compound  space group  system  theory  remark  result  lab value
YFe2AsP  Fmm2  -  r²SCAN  -  a 5.459 Å; lattice constant b 5.461 Å; unit cell dimension c 9.813 Å; mass per unit volume 6.959 g cm⁻³; average distance from each atom to its closest neighbor 2.370 Å; Fe–neighbour distance averaged over the 4 closest atoms 2.237 Å  -
Cu4Zn2Ge2S4TeSe3  P1  -  PET-OMAD-S (machine-learned potential)  -  cell volume per atom 20 Å³/atom  -
SnSi3S4Te4  P1  -  LAK  -  me* 1.04 m_e  -
Ti2SbTe2  R-3m  neutral point defect Te_i, 35-atom cell, from the pure elements  rVV10  -  formation energy 1.8 eV  -
ScZr8  P6/mmm  -  HSE12  -  calculated band-gap energy 0.0 eV  -
Mg2Sc2Co  I4/mmm  -  HSE06  -  calculated band-gap energy 0.0 eV  -
Si  Ia-3  point defect Mg_Si, 1 in 64  PET-OMat-S (machine-learned potential)  -  ΔE_sub 1.0 eV  -
PbZnSe2  P63mc  point defect Ag_Pb, 1 in 8  r2SCAN+rVV10  doubtful  ΔE_sub 1.6 eV  -
Y2IrNi  P21/m  (100) facet, 5.2 Å film  r²SCAN  -  surface energy σ 1.0 J m-2  -
chalcopyrite CuInTe2  -  point defect As_In, 1 in 8  GW (G0W0 from r2SCAN)  doubtful: the step to a band edge, which was taken from another method's bands, may not hold here  calculated max. energy gap near EF 0.572 eV; calculated occupied-unoccupied gap 0.572 eV  undoped CuInTe2 (I-42d): band gap = 0.95 eV
LaTaGe  P4/nmm  (100) facet, 8.1 Å film  HSE06  -  WF 3.3 eV  -
spinel Sc2ZnO4  -  -  PBEsol  -  ε∞ (isotropic average) 4.554; static refractive index n(0) averaged over directions 2.134; birefringence Δn (ne − no) 0.000  -
Pb5STe4  C2/m  neutral Cu interstitial, 30-atom cell  MGGAC  -  calculated max. energy gap near EF 1.082 eV; calculated occupied-unoccupied gap 0.000 eV  -
BaMgAu2Ga  I-4m2  (100) facet, 4.4 Å film  BEEF-vdW  doubtful  near-Fermi-level density of states (DOS, window half-width ≈ 0.2 eV) 0.532 states/eV per atom  -
Ba2Ta2O7  Cmcm  neutral point defect V_Ba (12-fold site), 44-atom cell, from the pure elements  vdW-DF-cx  doubtful: it includes the strain energy of another functional's geometry  formation energy 9.6 eV  -
Pd3Au2Cu3  Pmmm  point defect Pt_Pd (site 2 of 3), 1 in 12  HSE06  -  near-Fermi-level density of states (DOS, window half-width ≈ 0.4 eV) 0.304 states/eV per atom  -